We ran SevenNet-0 (machine-learned potential) on the lithium bismuth zirconium oxide LiBiZr2O6 (space group #146) and found that its mean atomic volume is 13.7 Å3/atom.
We ran DFT-r2SCAN on Ge1 Si2 (space group #74) (P = 6 GPa) and found that its mean atomic volume is 19.7 Å3/atom.
When Cu is calculated with DFT-PBEsol, the mean atomic volume is 11.3 Å3/atom. In experiments on Cu (Fm-3m), the volume is 11.58 Å³/atom (diffraction).
When ordered In1.5Ga1.5N2As (space group #156) is calculated with DFT-PBE, the mean atomic volume is 17.7 Å3/atom.
When LiAgCu (space group Imma) is calculated with SevenNet-0 (machine-learned potential), the mean atomic volume is 16.9 Å3/atom.
We ran DFT-PBE on elpasolite Rb2KVF6 (uniaxially strained by -2.4% along [111]) and found that its mean atomic volume is 17.8 Å3/atom. When unstrained Rb2KVF6 (Fm-3m) is measured, the volume is 17.36 Å³/atom (diffraction).
We ran DFT-PBEsol on the lanthanum aluminum indium nitride LaAlInN3 (space group #156) and found that its mean atomic volume is 12.8 Å3/atom.
When Al1 B1 Ga2 N4 (space group #8) is calculated with DFT-PBEsol, the mean atomic volume is 9.7 Å3/atom.